Within PET-OMat-S (machine-learned potential), alpha-Co (0001) in P63/mmc (7.9 Å slab) is found to have a surface energy γ of 2.10 J/m2. When Co (β (HCP), P63/mmc) is measured, the mean surface energy is 2.1 J/m².

The (11-20) surface of SnSi2Ge3 in P3m1 (6.1 Å film, hydrogen-capped) was studied in PBE, where its EA equals 3.04 eV.

Within PBE+D3(BJ), Hf2S4Se2Zr in C2/m is found to have a cell length a of 6.320 angstrom, a b lattice parameter of 10.96 angstrom, a c of 5.904 angstrom, a crystallographic density Dx of 5.967 g cm⁻³, an average distance from each atom to its closest neighbor of 2.567 angstrom and an angle between the a and c axes of the conventional cell of 90.93 deg.

Within LAK, Bi substituting for Te (site 1 of 4) in Pt3Se2Te4 in Cm (12.5% Bi) is found to have a N(E) within ~0.4 eV of EF of 0.224 states/eV per atom.

Within rev-vdW-DF2, a sheet of Ga6Te3SeS2 (remark: doubtful) is found to have an EA of 4.50 eV.

O-site Cl (4-fold site) in Na2O3Si in Cmc21 (site fraction 1/18) was studied in SevenNet-0 (machine-learned potential), where its substitutional energy equals 3.86 eV.

alpha-cristobalite O2Si in P41212 was studied in HSE06@PBE, where its computed direct band gap equals 7.408 eV. When O2Si (P42/mnm) is measured, the optical gap is 8.75 eV (single crystal, 290 K, optical absorption threshold).

C2Cs2Pt (11-20) in P-3m1 (11.2 Å slab) was studied in PBEsol, where its EA equals 1.10 eV.

Within PBE, GePt2Si (100) in Pmn21 (7.2 Å slab) (remark: doubtful: it includes the strain energy of another functional's geometry) is found to have a surface energy γ of 1.24 J/m2.

Within PBEsol, RuCoIrNiSi8 in P2/m is found to have a computed bandgap of 0.00 eV.

O-site F (site 3 of 10) in O5ScSiY in C2 (site fraction 1/20) was studied in r²SCAN+D3(BJ) (remark: doubtful: it includes the strain energy of another functional's geometry), where its substitutional energy equals 2.29 eV.

Within r2SCAN, a neutral interstitial F atom in As2Mg4P2Pb in P4/mmm (36-site supercell, all Δμ = 0 relative to the elemental phases) is found to have a defect formation enthalpy ΔHf of -2.74 eV.

Within PBE, the (100) surface of PdNiB in Pmn21 (4.6 Å film) is found to have an average distance from each atom to its closest neighbor of 1.974 angstrom, a separation of the film's two opposite outermost atomic planes of 3.206 angstrom and a closest atom–atom distance of 1.907 angstrom.

Within LDA, a 2D sheet of HSi3 in P-3m1 (1L) is found to have a cleavage energy of 0.19 J/m2.

B1 MgO (001) (17.0 Å slab) was studied in PBE+D3(BJ) (remark: doubtful: it includes the strain energy of another functional's geometry), where its surface energy γ equals 1.39 J/m2. Experiment gives it a surface energy of 1.15 J/m² ((001) face, extrapolated to 0 K).

HTaV in Cm was studied in PBEsol, where its ΔHf equals -0.14 eV/atom.

Within PET-MAD-S 1.6 (machine-learned potential), Br2ClF7Na8Tl2 in Pm (remark: doubtful: the cell and its end members may not have kept one structure) is found to have a mixing energy relative to Na4TlCl4Br and Na4TlF4Br in the R-3m structure of 11.37 meV per atom.

Within MACE-MPA-0+D3(BJ) (machine-learned potential), AlCu3In2O6 in C2/m is found to have a ΔHf of -1.54 eV/atom.

Within PET-MAD-S 1.6 (machine-learned potential), L12 Au3Pd is found to have a GH of 28.82 GPa, a Young's modulus E in the Hill approximation of 79.99 GPa and an enthalpy of mixing ΔH_mix with respect to pure Fm-3m gold and Fm-3m palladium of -80.85 meV per atom.

A neutral vacancy on the Mg sublattice (site 2 of 3) in CdMg5O6 in C2/m (24-atom host supercell) was studied in PBE0 (remark: doubtful: the step to a band edge, which was taken from another method's bands, may not hold here), where its computed highest occupied to lowest unoccupied eigenvalue gap equals 0.000 eV.

Within PET-MAD-S 1.6+D3(BJ) (machine-learned potential), BiSSbTe2 in R3m is found to have a ΔHf of -0.27 eV/atom.

Cd4ClIP6 in C2 was studied in PBE, where its B0 equals 43 GPa.

Within GFN1-xTB (tight binding), Si-site Al (site 2 of 7) in Ge5Si7 in Cm (7.14% Al substitution) is found to have a computed widest band gap in the vicinity of the Fermi level of 0.247 eV and a computed highest occupied to lowest unoccupied eigenvalue gap of 0.000 eV.

NNb (110) in I41md (9.3 Å slab) was studied in PBE, where its ionization energy equals 2.98 eV.

Hf3NbN4 in Pm-3m was studied in LAK, where its N(E) within ~0.4 eV of EF equals 0.383 states/eV per atom.

InNi2Sb (100) in Pmn21 (5.7 Å slab) was studied in PBE, where its N(E) within ~0.2 eV of EF equals 0.683 states/eV per atom.

Within PBE, AlN2Sc (11-20) in R-3m (4.6 Å slab) is found to have an average distance from each atom to its closest neighbor of 2.024 angstrom, a separation of the film's two opposite outermost atomic planes of 3.135 angstrom and a closest atom–atom distance of 1.938 angstrom.

Within PBE+rVV10L, S substituting for N (next to 1 Ge and 2 Si) in GeSiN2O in P21 (25% S) is found to have a net spin magnetization integrated over the cell of 0.989 μB and a largest local magnetic moment (spin contribution) of 0.277 μB.

Within PBE, the (100) surface of TaMoN in P4/nmm (7.7 Å film) is found to have a surface energy γ of 3.13 J/m2.

Au-site Cu (next to 6 Ga and 3 Zn) in AuGaZn in P31m (site fraction 1/9) was studied in r²SCAN+SOC, where its N(E) within ~0.4 eV of EF equals 0.270 states/eV per atom.

As substituting for Te (site 1 of 4) in BiSbSeTe2 in Cm (1 in 12) was studied in MACE-MPA-0+D3(BJ) (machine-learned potential), where its substitutional energy equals 0.45 eV.

Al2As3Ga in Cmc21 was studied in PBE, where its ΔHf equals -0.43 eV/atom.